First-principles data

| compound | symmetry | case | theory | remark | result | measured |
|---|---|---|---|---|---|---|
| TiSiO4 | #119 | - | MACE-MPA-0 (machine-learned potential) | - | single-crystal elastic constant C44 101.4 GPa; polycrystalline Poisson's ratio ν (Hill average) 0.314; longitudinal wave velocity of the polycrystalline aggregate 9.302 km/s; polycrystalline transverse sound velocity 4.842 km/s; elastic Debye temperature θ_D 740.6 K | - |
| Ta3Nb3As3Sb2P | C2 | -2.25% biaxial strain in the (001) plane | DFT (PBEsol) | without LO-TO splitting | top zone-centre optical mode 364 cm-1 | - |
| ScGaZnO4 (scandium gallium zinc oxide) | #160 | biaxially strained by +1.5% in the (0001) plane, cell otherwise fixed | DFT (r2SCAN) | without LO-TO splitting | top zone-centre optical mode 645 cm-1 | - |
| TiTa3V2N6 (titanium tantalum vanadium nitride) | #155 | in the TiTa3Nb2N6 lattice | hybrid DFT (HSE06) | - | computed electronic band gap 0.00 eV | - |
| BiSBr | #11 | -1.6% equibiaxial strain in (100) | MACE-MPA-0+D3(BJ) (machine-learned potential) | without LO-TO splitting | top zone-centre optical mode 272 cm-1 | unstrained BiSBr (Pnma): highest zone-centre phonon 286.7 cm⁻¹ (Raman spectroscopy) |
| Zn6Te5O | Pm | - | r²SCAN50+SOC | - | volume per atom 25.2 A^3/atom | - |
| Lu3InS6 (lutetium indium sulfide) | #146 | - | r²SCAN+D3(BJ) | - | electron band mass 0.78 m_e | - |
| MgP2O6 | C2/m | - | hybrid DFT (HSE06) | - | electron band mass 0.46 m_e | - |
| V3TaRu2 intermetallic | #123 | - | SG4 | - | volume per atom 13.9 A^3/atom | - |
| BaZrS3 (barium zirconium sulfide) | #167 | - | hybrid DFT (HSE06) | - | volumetric mass density 4.320 g cm⁻³; average nearest-neighbor distance 2.656 angstrom; lattice parameter along the a axis 7.122 angstrom; c lattice constant 17.05 angstrom; average distance from the Zr site to its 6 nearest neighbors 2.532 angstrom | - |
| CsHg4P2As | #123 | - | DFT (r2SCAN) | - | enthalpy of formation 0.04 eV per atom | - |
| Pt2IrAg intermetallic | #47 | - | DFT (r2SCAN) | - | volume per atom 15.4 A^3/atom | - |